[r²SCAN+rVV10] Al2MgSiN4 (space group No. 31): net moment = 0.00 μB/atom
[r²SCAN] Ga2SnO4 (space group Ama2): density = 5.12 g/cm³, energy above competing phases = 69 meV/atom, cohesive energy = 4.72 eV/atom
[r²SCAN] sodium magnesium rhodium hydride NaMgRhH6 (space group No. 216): density = 3.31 g/cm³, energy above competing phases = -19 meV/atom, cohesive energy = 2.85 eV/atom
[r²SCAN] Ni2Ge (space group P63/mmc), (10-13) surface, no spin: work function = 4.69 eV
[PBEsol+DMFT at 600 K with a fixed double counting, paramagnetic] Ti4NbIn3 (space group I4/mmm): paramagnet's gap by DMFT = 0.0 eV, mass enhancement by DMFT = 1.30, electronic heat capacity coefficient γ by DMFT, per formula unit = 12.9 mJ/(mol K²), largest instantaneous local moment along one axis by DMFT = 1.69 μB, paramagnet's largest lasting local moment along one axis by DMFT = 0.20 μB
[r²SCAN] YN3O9 (space group No. 14): bulk modulus = 21 GPa
[r²SCAN+rVV10] CaAs2P (space group No. 2): shear modulus = 29 GPa, Young's modulus = 73 GPa
[r²SCAN] vanadium nitride V3N2 (space group No. 31), (101) surface plane: surface energy = 2.53 J/m2
[r²SCAN] strontium nickel phosphide Sr2Ni8P (space group No. 38): shear modulus = 54 GPa, Young's modulus = 140 GPa
[r²SCAN+rVV10] CuAlTeS (space group I212121) (remark: the crystal is unstable): energy given off on taking up O2 = 12.29 eV per molecule
[r²SCAN] Mg2TeO5 (space group C2/c): net moment = 0.00 μB/atom
[r²SCAN] B1 BaS: energy of formation = -2.43 eV/atom; vs experimental value: formation enthalpy -460 kJ/mol (298 K, tabulated standard enthalpy)
[r²SCAN] barium yttrium oxide Ba3Y2O6 (space group No. 139), (103) surface plane: surface energy = 0.79 J/m2
[r²SCAN] chalcopyrite CuGaS2 (space group I-42d): energy of formation = -0.71 eV/atom
[HSE] potassium indium selenide KInSe2 (space group No. 122): net moment = 0.00 μB/atom
[HSE] barium nickel oxide BaNi4O8 (space group No. 166): energy of formation = -1.25 eV/atom
[derived from the RPA on a second structure type (on r²SCAN's orbitals)] PbPo (space group No. 225): absolute RPA energy difference from the zinc-blende form = 315 meV per atom
[r²SCAN+U] pyrochlore V2Lu2O7: lead of the best altermagnetic order over the best other = -14.4 meV per magnetic atom
[r²SCAN] intermetallic ZrMnPt6 (space group No. 123): shear modulus = 94 GPa, Young's modulus = 247 GPa
[the Hubbard-I limit (on PBEsol, with multiplets scaled to measurement)] intermetallic YbPtIn (space group No. 189): f ion's valence in the Hubbard-I limit = 3, energy to bring an electron from the filled bands into the f shell, in the Hubbard-I limit = 0.2 eV
[r²SCAN+rVV10] Ca4NH5 (space group No. 166): energy of formation = -0.76 eV/atom
[r²SCAN] lanthanum gold telluride LaAuTe2 (space group No. 156), no spin: volume = 33.2 Å³/atom
[r²SCAN+U] barium nickel fluoride BaNi2F6 (space group No. 162): theoretical least direct gap = 5.10 eV
[r²SCAN] SrNbO3 (space group Pnma), (121) surface: surface energy = 1.47 J/m2